MgNb$_2$O$_6$ in P$\bar{3}$1m
functional: DFT-PBEsol
cell volume per atom: 11.6 Å³/atom
experiment: MgNb2O6 (Pbcn): volume 11.31 Å³/atom (diffraction)

V6GeSi in Pm-3, at 6 GPa
functional: AM05
cell volume per atom: 12.4 Å³/atom

C$_{20}$H$_8$S$_2$ in P2$_1$/c, pressure: 1.5 GPa
functional: r²SCAN+D3(BJ)-ATM
cell volume per atom: 9.7 Å³/atom
experiment: C20H8S2 (P21/c) at ambient pressure: volume 10.75 Å³/atom (173 K, diffraction)

CdHfO$_3$ in R$\bar{3}$
functional: SevenNet-0 (machine-learned potential)
cell volume per atom: 13.6 Å³/atom

PdRu$_6$ in R$\bar{3}$m
functional: DFT-r2SCAN
cell volume per atom: 13.7 Å³/atom

Ru2PtPdNi4 in Pmm2, +1% biaxial strain in the (010) plane
functional: DFT-PBEsol
cell volume per atom: 12.4 Å³/atom

KLiTlP in R3m
functional: CAM-B3LYP
cell volume per atom: 26.7 Å³/atom

NbAu in P4/mmm, -1% biaxial strain in the (001) plane
functional: PET-OMat-S (machine-learned potential)
cell volume per atom: 17.6 Å³/atom